Crystal & Space group & Case & Method & Remark & Result & experimental value \\
\hline
CrB-type NbB & - & - & HSEsol+SOC & - & cell volume per atom 11.1 Å3/atom & volume 11.39 Å³/atom (diffraction) \\
L12 Pd$_3$Sn & - & - & SG4 & - & cell volume per atom 15.7 Å3/atom & volume 15.71 Å³/atom (diffraction) \\
Ga$_2$AlB$_2$Sb$_5$ & Cm, no. 8 & - & PBEsol & doubtful: the gap is so narrow that the bands may be crossed or inverted & calculated band gap 0.02 eV & - \\
In$_2$Al$_4$Se$_3$S$_3$ & Cm, no. 8 & - & DD-r2SCANH & - & calculated band gap 2.71 eV & - \\
Cs$_6$OTeS & P3m1, no. 156 & - & PBEsol & doubtful: the cell and its end members may not have kept one structure & mixing enthalpy with respect to P-3m1 Cs$_6$OTe$_2$ and P-3m1 Cs$_6$OS$_2$ 11.73 meV/atom & - \\
ordered Hg$_{0.5}$Zn$_{0.5}$Se$_{0.75}$Te$_{0.25}$ & Cm, no. 8 & biaxially strained by +2.4% in the (001) plane & BEEF-vdW & without LO-TO splitting & highest Γ-point phonon frequency 184 cm^-1 & - \\
ordered Y$_3$Zn$_2$Al$_{0.5}$Ga$_{0.5}$ & C2/m, no. 12 & - & SOGGA11 & - & N(E) within ~0.4 eV of E$_F$ 0.733 states/eV per atom & - \\
wurtzite MgTe & - & -2% uniaxial strain parallel to [11-20] & r²SCAN & - & calculated band gap 3.10 eV & unstrained MgTe (β, wurtzite, P63mc): band gap 3.49 eV (direct) \\
HfSe2I2 & C2/m & - & r2SCAN+D3(BJ)-ATM & - & cell volume per atom 32.7 Å3/atom & - \\
kesterite Cu$_2$CdGeSe$_4$ & I-4, no. 82 & - & HSE06 & - & calculated band gap 0.87 eV & Cu2CdGeSe4 (α, stannite type, I-42m): band gap 1.29 eV \\
Cs$_2$OsO$_2$Cl$_4$ & C2/m, no. 12 & - & SevenNet-l3i5+D3(BJ) (machine-learned potential) & - & softest optical mode frequency at q = 0 (negative if unstable) 19.89 cm^-1 & - \\
ordered InP$_{0.5}$As$_{0.25}$Sb$_{0.25}$ & P3m1, no. 156 & biaxially strained by -2% in the (0001) plane & PET-OMAD-S (machine-learned potential) & - & softest optical mode frequency at q = 0 (negative if unstable) 30.59 cm^-1 & - \\
Ga$_2$SeS$_4$ & C2/m, no. 12 & - & MACE-MPA-0+D3(BJ) (machine-learned potential) & - & bulk modulus B$_0$ 28 GPa & - \\
LaNiO4 & P-1 & -2% uniaxial strain along [001] & PBEsol & without LO-TO splitting & highest Γ-point phonon frequency 898 cm^-1 & - \\
intermetallic ZrPdAg$_2$ & I4/mmm, no. 139 & - & MS2 & - & cell volume per atom 17.2 Å3/atom & - \\
ordered Pd$_4$Sn$_{0.5}$Ge$_{0.5}$ & C2/m, no. 12 & - & revTPSS & - & N(E) within ~0.4 eV of E$_F$ 0.503 states/eV per atom & - \\